According to PBEsol, a titanium-on-iodine substitution in CsIO3 (space group Pmn21, no. 31) (1 out of 6) (remark: doubtful: it relaxed to a cell whose proportions differ from the given one's by over 8%) has a net spin moment of the cell of 1 μB and a largest spin moment on one atom of 0.464 μB.

According to r2SCAN+D3(BJ)-ATM, a (010)-oriented K2SrZn2S4 surface (space group C2/m, monoclinic) (4.0 Å thick) has an electron affinity of 1.7 eV.

At the mTASK level, a two-dimensional crystal of cadmium(II) bromide (space group P63mc, hexagonal) (2-layer) shows an ionization energy of 7.9 eV.

At the DD-PBE0 level, the In_Ga defect (site 4 of 4) in Ga4Al3N7 (space group Cm, monoclinic) (on 1 of 8 sublattice sites) shows a computed widest gap near the Fermi level of 3.958 eV and a computed gap between filled and empty levels of 3.958 eV.

At the HSE06 level, a (11-20)-oriented PtNiAgAl3 surface (space group P3m1, trigonal) (4.3 Å thick) (remark: doubtful) shows a density of states within about 0.2 eV of the Fermi level of 0.514 states/eV per atom.

At the SevenNet-l3i5+D3(BJ) (machine-learned potential) level, IrBiS (space group Pca21) (remark: without LO-TO splitting) shows a top optical phonon of 328 cm-1. Experimentally, IrBiS (P213) has a highest zone-centre phonon of 328.8 cm⁻¹ (single crystal, 295 K, Raman).

According to LDA, a (10-10)-oriented Mg3Ir2RhIn3 surface (space group P-62m, hexagonal) (13.2 Å thick) (remark: doubtful: it includes the strain energy of another functional's geometry) has a surface energy of 1.5 J/m2.

At the HSE12s level, a (001)-oriented Ti4W surface (space group P21/m, monoclinic) (20.7 Å thick) shows a computed band gap of 0.0 eV.

At the r2SCAN level, the V_Pd (q = 0) defect (10-fold site) in Pd7BiAs2 (space group Fmmm, orthorhombic) (periodic cell with 30 atoms) shows a mean outward shift of the defect site's first shell of neighbours of -0.021 Å and a largest shift of a host atom of 0.070 Å.

According to r2SCAN+D3(BJ), Ti3InS6 (space group R-3, rhombohedral) (remark: doubtful: it relaxed to a cell whose proportions differ from the given one's by over 8%) has a density of states within about 0.4 eV of the Fermi level of 0.466 states/eV per atom.

According to PBEsol, VWB4 (space group Pmmm) has a computed band gap of 0.0 eV.

At the r2SCAN level, the W_Mo (q = 0) defect (next to 1 Mo and 7 W) in TaW8Mo3 (space group C2/m, monoclinic) (periodic cell with 36 atoms) shows a density of states within about 0.4 eV of the Fermi level of 0.437 states/eV per atom.

At the LDA level, the Nb_Zr defect (site 2 of 2) in ordered Hf0.2Zr0.8N (space group I4/mmm, tetragonal) (doped with 25% niobium) (remark: doubtful: the average over energy may be far from the value at the Fermi level itself, and can even change the other way) shows a density of states within about 0.4 eV of the Fermi level of 0.330 states/eV per atom.

At the r2SCAN-L level, B2 W0.5Mo0.5 shows a density of states within about 0.4 eV of the Fermi level of 0.524 states/eV per atom.

At the HSE06 level, the Bi_Ge defect (next to 3 Se and 3 Te) in ordered Sn0.5Ge0.5Se0.25Te0.75 (space group R3m, rhombohedral) (on 1 of 8 sublattice sites) shows a computed widest gap near the Fermi level of 0.407 eV and a computed gap between filled and empty levels of 0.000 eV.

According to PBEsol, a (110)-oriented AuAg4 surface (space group I4/m, tetragonal) (9.1 Å thick) has a work function of 4.3 eV.

At the r2SCAN level, MgLaZn2In (space group F222) shows a lattice constant a of 6.286 Å, a lattice constant b of 11.35 Å, a lattice constant c of 18.95 Å, a density of 6.024 g/cm³, a mean distance to the nearest neighbour of 2.739 Å and a mean distance from La to its 16 nearest neighbours of 3.492 Å.

At the DD-PBE0 level, tungsten sulfide selenide (space group C2/m, monoclinic) shows a computed band gap of 1.4 eV. Experimentally, WSeS (P3m1) has an optical gap of 1.89 eV (film, 1 layer, 4 K, reflectance contrast and photoluminescence).

At the r2SCAN+D3(BJ)-ATM level, a (100)-oriented Fr2MoOCl5 surface (space group I4mm, tetragonal) (7.3 Å thick) shows a largest spin moment on one atom of 0.465 μB.

According to HLE16, a (110)-oriented BeCdSe2 surface (space group I-42d, tetragonal) (4.0 Å thick) has an electron affinity of 4.1 eV.

At the PBEsol level, the Fe_Ti defect (site 2 of 2) in Zr4Ti3N7 (space group P-1, triclinic) (on 1 of 6 sublattice sites) shows a substitution energy of 3.9 eV.

According to HSE06, the Cd_Mg defect in MgYCu (space group C2/m, monoclinic) (on 1 of 12 sublattice sites) has a density of states within about 0.4 eV of the Fermi level of 0.560 states/eV per atom.

According to r2SCAN, the (10-10) surface of Hf3Au2CuAl3 (space group P-62m) (17.5 Å film) has a work function of 4.1 eV.

According to LDA, a (010)-oriented Rh5Si3 surface (space group Pbam, orthorhombic) (15.2 Å thick) has a density of states within about 0.2 eV of the Fermi level of 0.575 states/eV per atom.